Q: What does PET-MAD-S 1.6+D3(BJ) (machine-learned potential) give for ordered Sn₀.₁Si₀.₄Ge₀.₅ (space group I4̄)?
A: The formation energy from the elements is 0.03 eV atom⁻¹.

Q: What does revTPSS give for LiAlO2 (space group P41212) (remark: doubtful: it includes the strain energy of another functional's geometry)?
A: The formation energy from the elements is -2.75 eV atom⁻¹.
As measured, LiAlO2 (P41212) has a formation enthalpy of -1190 kJ/mol (298 K, Kubaschewski's thermochemical tables).

Task: estimate the DFT (PBEsol) result for O incorporated on the F sublattice in tetragonal caesium bifluoride (site fraction 1/16).
Answer: net magnetic moment of the simulation cell (spin only) 1 Bohr magnetons

Task: estimate the LAK result for Ge₄Hf₃Si₄V (space group C222) (remark: doubtful: it includes the strain energy of another functional's geometry).
Answer: enthalpy of mixing ΔH_mix from the F222 end members VSiGe and HfSiGe 29.17 meV per atom

Task: estimate the DFT-LDA result for hawleyite (cadmium(II) sulfide).
Answer: n_e − n_o 0.000
In the lab, CdS (P63mc) shows a size of the birefringence of 0.014 (single crystal, at 550 nm).

Task: estimate the r2SCAN meta-GGA result for a neutral Ni vacancy in monoclinic nickel(II) tungstate (24-atom supercell, referenced to the pure elements) (remark: not the ground state).
Answer: formation energy E_f 4.82 eV

Task: estimate the WC+U result for sodium nickel chloride (Na₂NiCl₄) (space group Pbam).
Answer: maximum spin magnetic moment on a single atom 1.732 Bohr magnetons

Task: estimate the HSE06@PBE result for a (0001)-oriented surface of alpha-quartz germanium oxide (space group P3₂21) (5.7 Å slab).
Answer: electron affinity 5.51 eV

Q: What does HSE06 hybrid DFT give for a (112̄0)-oriented surface of Al₂NP (space group R3m) (5.2 Å slab)?
A: The electron affinity is 4.08 eV.

Task: estimate the DFT (PBEsol) result for a neutral Se vacancy (site 2 of 2) in ordered CdSe₀.₅Te₀.₅ (space group P2) (24-atom supercell, referenced to the pure elements) (remark: doubtful: it relaxed to a cell whose proportions differ from the given one's by over 8%).
Answer: formation energy E_f 2.78 eV

Task: estimate the MACE-MPA-0 (machine-learned potential) result for MgS₃TeZn₃ (space group Amm2).
Answer: incompressibility 56 GPa

Task: estimate the DFT (PBE) result for a (110)-oriented surface of NaCl-type cerium monosulfide (10.1 Å slab) (remark: doubtful).
Answer: mean density of states in a window of roughly ±0.2 eV centred on E_F 3.510 states/eV per atom

Q: What does DFT (PBEsol) give for Bi incorporated on the Te sublattice in sphalerite-type cadmium(II) telluride (site fraction 1/16) (remark: doubtful)?
A: The calculated largest spacing between adjacent energy levels near the Fermi level is 0.409 eV.
Experimentally, undoped CdTe (F-43m) has a band gap of 1.49 eV (300 K).

Task: estimate the RPBE result for the (010) surface of Ni2GaBi (space group Pmc21) (18.0 Å film).
Answer: work function Φ 3.85 eV

Task: estimate the r2SCAN meta-GGA result for a neutral In vacancy (6-fold site) in barium strontium indium oxide (BaSrIn₂O₅) (space group Cc) (calculated in a cell of 36 atoms).
Answer: maximum spin magnetic moment on a single atom 0.472 Bohr magnetons

Q: What does r2SCAN meta-GGA give for a (101̄0)-oriented surface of wurtzite aluminium nitride (space group P6₃mc) (13.5 Å slab)?
A: The IP is 5.81 eV.
When AlN (P63mc) is measured, the ionisation energy is 9.5 eV (air-exposed epitaxial film, unchanged after sputter and anneal, synchrotron ARUPS).